CsHgSbSe3 (Cmc2_1, No. 36) was studied in r2SCAN+rVV10, where its density equals 6.03 g/cm³, its energy above competing phases equals 31 meV/atom and its cohesive energy equals 2.68 eV/atom. Within the study of doping limits (r2SCAN, against HSE06's band edges), BaGa2SiS6 (P1, No. 1) is found to have a n-type doping limit below the conduction-band bottom of 1.122 eV and a p-type doping limit above the valence-band top of 1.18 eV. Within r²SCAN, Ca4NiO6 (R-3c) is found to have a volume of 12 Å³ per atom. Within HSE06, YPO4 (P21/c) is found to have a volume of 11 Å³ per atom. In experiments on YPO4 (I41/amd), the volume is 11.94 Å³/atom (diffraction). Within r2SCAN+rVV10, InSe (R-3m) is found to have a density of 5.44 g/cm³, an energy above competing phases of -38 meV/atom and a cohesive energy of 3.32 eV/atom. When InSe (phase not stated) is measured, the density is 5.55 g/cm³. stannite-type copper zinc silicon sulfide was studied in r²SCAN, where its density equals 4.05 g/cm³, its energy above competing phases equals -12 meV/atom and its cohesive energy equals 3.89 eV/atom. In experiments on Cu2ZnSiS4 (orthorhombic, Pmn21), the density is 3.94 g/cm³. Within HSE06, pyrochlore Lu2Ge2O7 (Fd-3m) is found to have a calculated least direct gap of 5.50 eV, a density of 8.53 g/cm³ and an energy above competing phases of 6 meV/atom. MgHg2Se2S (Cmc2_1, No. 36) was studied in r2SCAN+rVV10, where its volume equals 27 Å³ per atom. Within r2SCAN+rVV10, Pd (Fm-3m) (no spin) is found to have a formation energy of 0.0 eV per atom. Within r2SCAN+rVV10, CsIn2Br3 (Pmc2_1, No. 26) is found to have a volume of 36 Å³ per atom. Within r²SCAN, Pd6S(10-11) surface (P-31c, No. 163) is found to have a work function of 4.7 eV. Within PBEsol, MgCu2-type ScAl2 is found to have a formation energy of -0.5 eV per atom. In the lab, ScAl2 (Fd-3m) shows a formation enthalpy of -141.6 kJ/mol (reaction calorimetry). Within RPA, on RPBE's structures, MgZr4C3(0001) surface (R-3m, No. 166) (sites: 1) is found to have an adsorption energy of S in the RPA of -3.94 eV. A neutral vacant Se site (Va_Se) in La5PdSe4 (I4/mmm, No. 139) (μ_Se at the Se-rich limit) was studied in r2SCAN+rVV10, where its formation energy equals 5.1 eV. thallium pyrovanadate (P-3m1, No. 164) was studied in r²SCAN, where its volume equals 18 Å³ per atom. Measurements on it find a volume of 18.17 Å³/atom (293 K, diffraction). Within r²SCAN, AgNb14O36 (Immm) (remark: the magnetic order is undecided) is found to have a net magnetic moment of 0.0 μB per atom. Within HSE06, Sr4SnO6 (Cmce, No. 64) is found to have a calculated least direct gap of 4.73 eV and a calculated band gap with spin-orbit coupling of 4.72 eV. Au2CdBi (P4/mmm, No. 123) was studied in r²SCAN, where its density equals 13.77 g/cm³, its energy above competing phases equals 118 meV/atom, its cohesive energy equals 2.56 eV/atom and its states at Fermi level equals 0.36 per eV per atom. K2HgGeTe4 (I-42m, No. 121) was studied in r²SCAN, where its density equals 5.26 g/cm³, its energy above competing phases equals -10 meV/atom and its cohesive energy equals 2.53 eV/atom. Pd5InAl2(114) surface (I4/mmm, No. 139) was studied in r²SCAN, where its surface energy equals 1.4 J/m². columbite manganese niobate (element: O, face: (1 1 0)) was studied in r2SCAN+U, where its energy of a vacancy of O in a face equals 5.29 eV. Within band alignment (HSE06, as a correction to r2SCAN+rVV10), TbAgSe2(100) surface (I4_1md, No. 109) (atoms: as cut, against: GaAs) (remark: 4f levels left out) is found to have a barrier for electrons from GaAs by HSE06 of 1.24 eV, a barrier for holes from GaAs by HSE06 of -1.24 eV and a limiting barrier from GaAs by HSE06 of -1.24 eV. Within r²SCAN, GdAl2Si2 (P-3m1, No. 164) (remark: the magnetic order is undecided) is found to have a largest atomic moment of 7.10 μB, a magnetisation of 0.83 T, a size of the spin polarisation at Fermi level of 18 % and a lead of parallel spins over the best other order of 1 meV per magnetic atom. Within r²SCAN, Mo8Cr (I4/mmm) is found to have a density of 9.90 g/cm³, an energy above competing phases of 63 meV/atom, a cohesive energy of 5.33 eV/atom and a states at Fermi level of 0.45 per eV per atom.